1. SrTiF6 in No. 225: TASK calculated band gap 6.16 eV
2. KGaBiH in No. 156: DFT-HSE06 calculated band gap 0.40 eV
3. SrHfSe3 in No. 140: DFT-PBEsol calculated band gap 0.61 eV
4. Ta3SBr7 in No. 8: r²SCAN+D3(BJ) calculated band gap 1.00 eV
5. Hf2TiTaO8 in No. 12: DFT-HSE06 calculated band gap 2.28 eV
6. antiperovskite Ca3SnO, [111] axis strained by +1.5%, remaining dimensions unchanged: r²SCAN-L (remark: doubtful) calculated band gap 0.16 eV
7. Mg2AuAlTe4 in I-42m, on the lattice of Mg2AgAlTe4: DFT-PBEsol calculated band gap 1.12 eV
8. Y2FeAu in No. 123, (001) in-plane biaxial strain of +1.5%: DFT-r2SCAN calculated band gap 0.00 eV
9. ZrMoSe4 in No. 10: rev-vdW-DF2 calculated band gap 0.00 eV
10. C24H56BiI9N4 in No. 2, under uniaxial strain of +3% in the [010] direction: DFT-HSE06 calculated band gap 2.86 eV [lab value: unstrained C24H56BiI9N4 (P-1): optical gap = 1.58 eV (absorption onset)]
11. fcc Pd, (111)-plane biaxial strain: +1.5%, cell clamped out of plane: DFT-PBEsol calculated band gap 0.00 eV [lab value: unstrained Pd (Fm-3m): band gap = 0 eV (a metal, no gap)]
12. LaTaN2O in No. 69: DFT-HSE06 calculated band gap 1.63 eV [lab value: LaTaN2O (phase not stated): optical gap = 2.0 eV (powder, diffuse reflectance onset)]
13. Mo2ZnO4 in No. 227: DFT-r2SCAN calculated band gap 0.00 eV
14. Cu3AgZn2Si2Te8 in No. 5, (010)-plane biaxial strain: +1%, cell clamped out of plane: DFT-HSE06 calculated band gap 0.97 eV
15. C6H3F3 in No. 15, at a pressure of 3 GPa: HSE06+D3(BJ) calculated band gap 5.42 eV
16. C48H20Cl4 in No. 2, at a pressure of 2 GPa: HSE06+D3(BJ) calculated band gap 2.47 eV